Compound  Symmetry  Case  Method  Remark  Result  experiment
löllingite-type As<sub>2</sub>Ru  -  -  PBE  -  lattice constant a 5.483 Å; lattice constant b 6.239 Å; lattice constant c 3.010 Å; density 8.093 g/cm³; mean distance to the nearest neighbour 2.465 Å  a = 5.41, b = 6.17 Å (on the paper's own axes), density = 8.25 g/cm³ (anduoite (marcasite type))
AuHO<sub>2</sub>  #31  at 10 GPa  PET-OMat-S (machine-learned potential)  -  volume 9.7 Å³/atom  -
ordered In<sub>0.5</sub>Ga<sub>0.5</sub>S<sub>0.5</sub>Se<sub>0.5</sub>  #187  +2% biaxial strain in the (0001) plane  PET-MAD-S 1.6+D3(BJ) (machine-learned potential)  -  energy relative to the unstrained cell 6.398 meV/atom; mean in-plane stress, positive in tension 1.983 GPa  -
AuPdTi<sub>2</sub>  #25  -  LAK  -  calculated band gap 0.00 eV  -
ordered GaP<sub>0.6</sub>As<sub>0.4</sub>  #160  -  GFN1-xTB (tight binding)  -  volume 23.0 Å³/atom  -
ordered W<sub>0.5</sub>Mo<sub>0.5</sub>S<sub>1.25</sub>Se<sub>0.75</sub>  -  2D form  revPBE  doubtful  electron affinity 3.66 eV  -
S<sub>2</sub>Sn  #227  +2% uniaxial strain along [110], other dimensions held  r2SCAN  -  calculated smallest direct gap 1.527 eV  unstrained S2Sn (CdI2 type (C6), P-3m1): smallest direct gap = 2.88 eV (direct transition, optical absorption)
O<sub>4</sub>PSc  #82  -  PBE+D3(BJ)-ATM  -  bulk modulus 8 GPa  -